According to GGA-PBEsol, Sc₃B₄Se (space group P6̄m2) has a cell volume per atom of 12 A^3/atom.

According to r²SCAN, CaLa2Cu2ZnSb4 (space group I-42d) has a magnetic moment per atom of 0.0 μB/atom.

According to r²SCAN, K₅O (space group Pmmn) has an E_f of -0.6 eV per atom.

According to HSE, K₂LiCoH₆ (space group R3̄m) has a theoretical bandgap of 4.7 eV.

According to r²SCAN+U, Tl2Ni2O7 (space group Fd-3m) has a theoretical direct band gap of 1.19 eV.

At the r²SCAN level, Pt₇I₈Br₆ (space group Cmce) shows a bulk modulus K of 7 GPa.

According to r²SCAN, for the best-conducting or the mean polarisation, VRu2Rh8Ir (space group P4/mmm) has an energy of the first plasmon for the polarisation of highest conductivity or averaged over polarisations of 9.50 eV.

At the r²SCAN level, the (101) surface of SiC2 (space group P42/mmc) shows a γ_surf of 1.3 J/m².

At the r²SCAN level, the (101) surface of Mo2B (space group Fddd) shows a γ_surf of 3.1 J/m².

According to r²SCAN+U, with HSE06's ε∞, NaBiFeTaO6 (space group R3) has a static dielectric constant ε0 of 55.

According to vdW-DF-cx, BiSb₂Te₄ (space group R3̄m) has an E_f of -0.1 eV per atom.

At the r²SCAN level, a (021)-oriented surface of TaW₂Si₆ (space group C222) shows a γ_surf of 2.1 J/m².

At the r²SCAN level, a (211)-oriented surface of fcc Ir (space group Fm3̄m) shows a γ_surf of 3.0 J/m².

According to r²SCAN, PrRu4P12 (space group Im-3) (remark: 4f moments left out) has a magnetic moment per atom of 0.0 μB/atom.

At the r²SCAN+rVV10 level, PbTe₂ (space group Pa3̄) shows a rigidity modulus of 6 GPa and a modulus of elasticity in tension of 18 GPa.

According to r²SCAN, from the optical spectrum, Mo₂C₈O₂NCl₄ (space group Amm2) (wavelength: 633, thickness: 10) has an intraband plasma energy ħω_p of 3.50 eV.

According to optB86b-vdW, 2H-WSe₂ has a cell volume per atom of 21 A^3/atom. In experiments on it, the volume is 20.15 Å³/atom (diffraction).

At the r²SCAN level, Pa₂Si₂O₉ (space group Pmmn) shows a theoretical bandgap of 3.5 eV.

According to r²SCAN's bands fitted to HSE06's (with spin-orbit coupling), NaPb₄LaSe₆ (space group I4₁/amd) (temperature: 600, bands: hse06, carriers: holes, doping: 19) has an input bandgap (HSE06+SOC) of 0.86 eV.

According to r²SCAN+D4, CdSiTe3 (space group P-31m) has a rigidity modulus of 8.7 GPa and a modulus of elasticity in tension of 23.3 GPa.

According to r²SCAN+rVV10, Ag2ZnSnS4 (space group I-4) has a rigidity modulus of 15 GPa and a modulus of elasticity in tension of 42 GPa.

According to r²SCAN, Ba₂Sr₂P₂O (space group I4/mmm) has an ion-clamped dielectric constant (r²SCAN) of 6.88.

At the r²SCAN level, a (101̄7)-oriented surface of calcite-type InBO₃ (space group R3̄c) shows a γ_surf of 1.2 J/m².

According to Boltzmann equation in PET-MAD, on a structure that the potential relaxed and DFT didn't, CdAlSbTe (space group R3m) (temperature: 300) has an orientationally averaged κph at T = 300 K from the BTE with MLIP force constants of 8.34 W/m·K, a largest eigenvalue of the κl tensor at 300 K (MLIP + BTE) of 9.18 W/m·K, a LTC in the most thermally resistive direction at 300 K from the phonon Boltzmann equation with MLIP force constants of 6.66 W/m·K, an anisotropy factor κ_lat(max)/κ_lat(min) at T = 300 K from the BTE with MLIP force constants of 1.38, a directionally averaged lattice thermal conductivity κL of the isotopically pure crystal at 300 K from the phonon BTE with an ML potential of 8.50 W/m·K and an average fractional linewidth Γ/ω at T = 300 K from the phonon BTE with an ML potential of 0.90 %.